Simulation summary

[r2SCAN+U and HSE06] β-BaV₂(P₂O₇)₂: ion-clamped dielectric constant = 2.78, ionic contribution to the dielectric constant = 4.79, real part of the refractive index = 1.67, birefringence δ = 0.029, R (below Eg) = 0.063, high-frequency polarizability α∞ = 25.4 Å³ per formula unit
[HSE06] ZnRhTeO₆ (P3̄1c): ion-clamped dielectric constant = 6.00, real part of the refractive index = 2.45, birefringence δ = 0.595, R (below Eg) = 0.176, high-frequency polarizability α∞ = 14.9 Å³ per formula unit
[r²SCAN] SrCuScSe₃ (Cmcm): ion-clamped dielectric constant = 7.75, ionic contribution to the dielectric constant = 11.2, real part of the refractive index = 2.78, birefringence δ = 0.313, R (below Eg) = 0.222, high-frequency polarizability α∞ = 22.5 Å³ per formula unit
[HSE06] VP2O7 (Fdd2): ion-clamped dielectric constant = 2.69, real part of the refractive index = 1.64, birefringence δ = 0.018, R (below Eg) = 0.059, high-frequency polarizability α∞ = 11.0 Å³ per formula unit
[r2SCAN+U and HSE06] AgNi2F6 (P42/mnm) (remark: has imaginary modes): ion-clamped dielectric constant = 2.94, real part of the refractive index = 1.71, birefringence δ = 0.007, R (below Eg) = 0.069, high-frequency polarizability α∞ = 10.3 Å³ per formula unit, highest LO frequency of the IR-active modes = 534 1/cm
[r2SCAN and HSE06] AgCrTeO₆ (Cc): ion-clamped dielectric constant = 6.09, ionic contribution to the dielectric constant = 8.37, real part of the refractive index = 2.47, birefringence δ = 0.420, R (below Eg) = 0.179, high-frequency polarizability α∞ = 16.2 Å³ per formula unit
[r²SCAN] CaAl₂SiN₄ (Pmn2₁): ion-clamped dielectric constant = 4.43, ionic contribution to the dielectric constant = 4.89, real part of the refractive index = 2.10, birefringence δ = 0.027, R (below Eg) = 0.126, high-frequency polarizability α∞ = 11.6 Å³ per formula unit
[r2SCAN+U and HSE06] manganese(III) oxide hydroxide (MnO(OH)) (Pnma): ion-clamped dielectric constant = 4.28, ionic contribution to the dielectric constant = 4.91, real part of the refractive index = 2.07, birefringence δ = 0.405, R (below Eg) = 0.121, high-frequency polarizability α∞ = 4.41 Å³ per formula unit; vs experiment: MnO(OH) (manganite, P21/c): refractive index 2.24 (at 589 nm, anisotropic crystal), size of the birefringence 0.29 (single crystal, at 589 nm)
[HSE06] germanium oxide (GeO₂) (C2): ion-clamped dielectric constant = 2.51, real part of the refractive index = 1.58, birefringence δ = 0.005, R (below Eg) = 0.051, high-frequency polarizability α∞ = 3.88 Å³ per formula unit; vs experiment: GeO2 (P42/mnm): electronic permittivity 4.4 (along c); GeO2 (amorphous): refractive index 1.607 (at 589 nm); GeO2 (hexagonal, P3121): size of the birefringence 0.04
[r²SCAN] LuRhO₃ perovskite: ion-clamped dielectric constant = 8.19, ionic contribution to the dielectric constant = 9.63, real part of the refractive index = 2.86, birefringence δ = 0.191, R (below Eg) = 0.232, high-frequency polarizability α∞ = 9.32 Å³ per formula unit
[r2SCAN+U and HSE06] In₂CrVO₆ (R3): ion-clamped dielectric constant = 4.71, ionic contribution to the dielectric constant = 9.65, real part of the refractive index = 2.17, birefringence δ = 0.069, R (below Eg) = 0.136, high-frequency polarizability α∞ = 14.8 Å³ per formula unit
[r2SCAN+U and HSE06] MnFeGaO₄ (Imma): ion-clamped dielectric constant = 4.51, ionic contribution to the dielectric constant = 8.78, real part of the refractive index = 2.12, birefringence δ = 0.025, R (below Eg) = 0.129, high-frequency polarizability α∞ = 9.87 Å³ per formula unit